LAK run on hcp Pt (P63/mmc), +3% biaxial strain in the (0001) plane finished: average volume per atom = 16.6 Å^3/atom [measured: unstrained Pt (Fm-3m): volume 15.08 Å³/atom (diffraction)]
LDA run on Ba2ZnMoO6 (Fm-3m), at 4 GPa finished: theoretical band gap E_g = 2.21 eV
rev-vdW-DF2 run on Cd₃Ga₈ (Immm, orthorhombic) finished: density of states within about 0.4 eV of the Fermi energy = 0.364 states/eV per atom
PBE run on HfO₈Ti₃ (C2/m, monoclinic), -0.8% [001] uniaxial strain finished: unit-cell parameter a = 9.422 Å, lattice parameter b = 6.087 Å, c = 4.670 Å, density = 5.582 g cm⁻³, average nearest-neighbor distance = 1.974 Å, minimum first-shell distance around Ti = 1.952 Å
PBEsol run on HfO₄Sn (I4₁/a, tetragonal) finished: average volume per atom = 11.2 Å^3/atom
LDA run on trigonal GST147 finished: average volume per atom = 29.9 Å^3/atom
PBE+D3(BJ) run on Ga₄SSe₃ (P3m1, trigonal) finished: m_h* (harmonic average over directions) = 0.255 m_e
PBEsol run on Pt₃Ta (Pm3̄m, cubic) finished: elastic stiffness c44 = 80.05 GPa, Hill-averaged Poisson ratio = 0.372, longitudinal wave velocity of the polycrystalline aggregate = 4.409 km/s, aggregate shear-wave velocity V_S = 1.990 km/s, Θ_D (elastic) = 268.4 K